## Hf₃Au₂ [I4/mmm]
HSE06 results
volume: 20.3 Å³ per atom

## SrCaSSe [R3m]
LC-ωPBE results
volume: 26.5 Å³ per atom

## AgHg₂BSe₂S₂ [Pmn2₁]
BEEF-vdW results
energy of formation: -0.13 eV per atom

## W₄Nb₃Mo [Cm], (001)-plane biaxial strain: +1.5%
N12 results
calculated band gap: 0.00 eV

## Nb3Co2Cu [P-3m1], -1% uniaxial strain along [11-20]
MACE-MPA-0 (machine-learned potential) results
remark: without LO-TO splitting
top optical phonon: 247 cm⁻¹

## In₂Al₂N₃Sb [Cm]
r2SCAN results
volume: 17.2 Å³ per atom

## SrNi2Cd [R-3m]
r2SCAN results
remark: without LO-TO splitting
top optical phonon: 238 cm⁻¹

## γ-TiCu [P4/nmm], (100)-plane biaxial strain: +2.4%
GAM results
volume: 15.1 Å³ per atom
experimental value: unstrained TiCu (P4/nmm): volume 14.22 Å³/atom (diffraction)

## TiWN2 [I41/amd]
HSE06 results
calculated band gap: 0.00 eV

## Na5H4F [C2/m]
SevenNet-l3i5 (machine-learned potential) results
energy of formation: -0.69 eV per atom

## In₃SeS [P2/m]
r2SCAN results
volume: 26.0 Å³ per atom

## YZrIr2Al [I-4m2], -1.2% uniaxial strain along [001]
HSEsol+SOC results
calculated band gap: 0.00 eV

## NaK2Rb2F5 [C2/m]
PBEsol results
remark: without LO-TO splitting
top optical phonon: 273 cm⁻¹

## Mo₂AlSb₃ [P4̄m2]
TASK results
net moment: 0.28 μB per atom

## Ba₂SeTe [R3̄m], in the unit cell of Pb₂SeTe
PBEsol results
remark: doubtful
static permittivity: 12.6

## Al₃NPAs [P3m1], at 4 gigapascals
WC results
calculated band gap: 0.00 eV